At the MACE-MPA-0 (machine-learned potential) level, YLuTa2O8 in C2 (+1% uniaxial strain along [010]) shows a volume per atom of 12.4 Å³ per atom. According to DFT-r2SCAN, cubic V4CN3 in Pm-3m has a volume per atom of 8.7 Å³ per atom. According to DFT-PBE, Cd4HgTe5 in Imm2 has a volume per atom of 36.0 Å³ per atom. At the DFT-r2SCAN level, Ga3AlAs2Sb2 in Cm shows a volume per atom of 25.8 Å³ per atom. According to PET-OMAD-S (machine-learned potential), monoclinic SnPb7Pt2 in Cm (+0.5% isotropic strain within the (001) plane) has a volume per atom of 26.6 Å³ per atom. At the PET-OMat-S (machine-learned potential) level, orthorhombic Pd3TaTi2Ge3 in Amm2 shows a volume per atom of 15.9 Å³ per atom. According to PBE+D3(BJ), trigonal NbSSe in P-3m1 has a volume per atom of 19.9 Å³ per atom. According to DFT (LDA), orthorhombic ordered Ga0.25Al0.75Sb in Pmm2 has a volume per atom of 27.2 Å³ per atom. At the MACE-MPA-0 (machine-learned potential) level, rhombohedral Ta2AgKO6 in R32 (remark: doubtful) shows a volume per atom of 13.0 Å³ per atom. According to PBE+U, Na4Eu2SnP4 in Cc has a volume per atom of 26.3 Å³ per atom. At the MACE-MPA-0 (machine-learned potential) level, rhombohedral HTaO3 in R-3c shows a volume per atom of 9.2 Å³ per atom. According to DFT-PBE, hexagonal ZnSe (+2% isotropic strain within the (0001) plane) has a volume per atom of 24.2 Å³ per atom. Experimentally, unstrained ZnSe (P63mc) has a volume of 22.39 Å³/atom (diffraction).